First-principles data

HSE06 gives WNb (R3, rhombohedral) a calculated energy band gap of 0.00 eV.

LDA gives ordered Mg₀.₅Zn₀.₅O (Pmmn, orthorhombic) (+1.5% biaxial strain parallel to (100), zero out-of-plane strain) a calculated energy band gap of 2.58 eV. In the lab, Mg0.5Zn0.5O (alloy, P63mc) shows a band gap of 4.5 eV (film).

r²SCAN gives HgZn₅S₄Te₂ (R3, rhombohedral) a calculated energy band gap of 0.98 eV.

WC predicts that Ag₂CdGeCl₆ (R3, rhombohedral) (in the unit cell of Ag₂PbGeCl₆) has a calculated energy band gap of 2.21 eV.

r2SCAN+rVV10 gives HgGa₄P₄Te (R3m, rhombohedral) (-2.4% isotropic strain within the (0001) plane) a calculated energy band gap of 0.00 eV.

PBEsol gives AgCoSe2 (I-42d) a calculated energy band gap of 0.00 eV.

BLYP predicts that YScAu₂Ga₂ (C2/m, monoclinic) has a calculated energy band gap of 0.00 eV.

r²SCAN gives Si3H12GaN (R3m) a calculated energy band gap of 4.92 eV.

r2SCAN+D3(BJ)-ATM+SOC gives MgZn2SeTe2 (Imm2) (+6.75% shear strain between [100] and [010]) a calculated energy band gap of 1.97 eV.

HSE06 gives MgZn2SSe2 (I-4m2) a calculated energy band gap of 2.98 eV.

r²SCAN predicts that PbLaAuSeTe₂ (Cmcm, orthorhombic) has a calculated energy band gap of 0.93 eV.

HISS predicts that PbCd₃Zn₂Se₆ (Cm, monoclinic) has a calculated energy band gap of 2.29 eV.

r²SCAN gives CsK₂Au₃Bi₂ (R-3m, rhombohedral) (in the unit cell of CsRb₂Au₃Bi₂) a calculated energy band gap of 1.24 eV.

HSE06 gives ScHfB₄ (Immm, orthorhombic) a calculated energy band gap of 0.00 eV.

OFR2 gives Mn₂OsSi (Pmmm, orthorhombic) (+2.4% isotropic strain within the (100) plane) (remark: doubtful) a calculated energy band gap of 0.00 eV.

HSE06 predicts that Cs₄TlBr₅ (I4, tetragonal) has a calculated energy band gap of 4.85 eV.